According to r²SCAN, rhombohedral Y3MnFeSb3O14 (R-3m) has a net magnetic moment of 0.41 μB per atom.

At the PBEsol level, trigonal CrIrGa (P3m1) (remark: doubtful) shows a net magnetic moment of 0.05 μB per atom.

According to rev-vdW-DF2, cubic FeGa (Pm-3m) has a net magnetic moment of 0.32 μB per atom.

At the LDA level, full-Heusler MnFe2Si (-1% isotropic strain within the (001) plane) shows a net magnetic moment of 0.75 μB per atom. In the lab, unstrained MnFe2Si (Fm-3m) shows a saturation moment per atom of 0.65 μB (magnetization).

At the r²SCAN level, Ti3Ag3Au (Amm2) shows a net magnetic moment of 0.09 μB per atom.

According to PBEsol, Pb2CuWO6 (Fm-3m) has a net magnetic moment of 0.10 μB per atom.

According to rVV10, trigonal Mn2Rh3Ge (P-3m1) (at 6 GPa) has a net magnetic moment of 1.50 μB per atom.

At the vdW-DF level, CaTi2O4-type Fe3O4 (at 15 GPa) (remark: not the ground state) shows a net magnetic moment of 1.55 μB per atom. Experiment gives Fe3O4 (spinel, Fd-3m) at ambient pressure a saturation moment per atom of 0.6 μB.

According to LDA, NiCuPt (Imma) (at 4.5 GPa) has a net magnetic moment of 0.16 μB per atom.

At the OFR2 level, tetragonal Sr3Cu2Fe2O5S2 (I4/mmm) (+2% isotropic strain within the (001) plane) shows a net magnetic moment of 0.60 μB per atom.

At the r²SCAN level, monoclinic Li2NiPbO4 (P2/m) shows a net magnetic moment of 0.25 μB per atom.

According to MS-PBEl, Ti3VO8 (Immm) (+1.5% biaxial strain in the (100) plane) has a net magnetic moment of 0.08 μB per atom.

According to LDA, rhombohedral La2RuAlO6 (R-3) has a net magnetic moment of 0.10 μB per atom.

At the AM05 level, orthorhombic Ti3Zn5 (Pmmm) shows a net magnetic moment of 0.00 μB per atom.

At the HSE06 level, monoclinic Co2Cu5Ni5 (C2/m) (-0.75% isotropic strain within the (001) plane) shows a net magnetic moment of 0.66 μB per atom.

At the PBEsol level, orthorhombic TiMnFePt (Pmmm) (uniaxial [001] strain of +1.2%) shows a net magnetic moment of 1.09 μB per atom.

At the PBEsol level, orthorhombic MnCoB2 (Pmc2_1) shows a net magnetic moment of 0.48 μB per atom. Experiment gives Co0.5Mn0.5B (alloy, Pnma) a saturation moment per atom of 0.4245 μB (VSM).

According to HLE17, PdCrTe4 (P2/m) has a net magnetic moment of 0.46 μB per atom.

At the PBEsol level, K2FeO4 (Cmcm) shows a net magnetic moment of 0.29 μB per atom.

According to PBEsol, rhombohedral Ag2MnSeO6 (R3) (FM configuration) has a net magnetic moment of 0.30 μB per atom.

According to OFR2, CeAg2In Heusler compound has a net magnetic moment of 0.26 μB per atom.

At the WC level, WMnFeZn (F-43m) (on the lattice of WMnFeAl) shows a net magnetic moment of 0.22 μB per atom.

At the LDA (VWN) level, hexagonal MnAs (P6_3/mmc) shows a net magnetic moment of 1.15 μB per atom. Experiment gives it a saturation moment per atom of 1.7 μB (NiAs type).

According to PBEsol, orthorhombic Ba2Co3P3 (Immm) has a net magnetic moment of 0.21 μB per atom.